Calculated properties

* SrGeSe2 [P21/c, no. 14]: r²SCAN formation energy -1.24 eV per atom
* ScHf5Si4 [Amm2, no. 38]: r²SCAN formation energy -0.81 eV per atom
* Sc2FeSi2 [C2/m, no. 12]: r²SCAN formation energy -0.72 eV per atom
* BaTaF7 [Pa-3, no. 205]: r²SCAN0 formation energy -3.95 eV per atom
* cubic calcium hexafluorozirconate: r²SCAN formation energy -4.11 eV per atom
* YSn2 [Cmcm, no. 63]: r²SCAN formation energy -0.64 eV per atom; vs experiment: formation enthalpy = -194.5 kJ/mol (direct isoperibol calorimetry)
* Th2S3-type titanium sesquioxide: r²SCAN formation energy -3.16 eV per atom; vs experiment: Ti2O3 (R-3c): formation enthalpy = -1519 kJ/mol (298 K)
* Ca3FeSi2O8 [Pmc21, no. 26]: r²SCAN+U formation energy -3.07 eV per atom
* Ba5Ir6O18 [Im-3, no. 204]: r²SCAN formation energy -1.57 eV per atom
* NaSc2S3 [P-3m1, no. 164]: r²SCAN formation energy -2.06 eV per atom
* rhombohedral dysprosium oxyfluoride: r²SCAN formation energy -4.26 eV per atom
* ZrTaC2 [P4/mmm, no. 123]: r²SCAN formation energy -0.85 eV per atom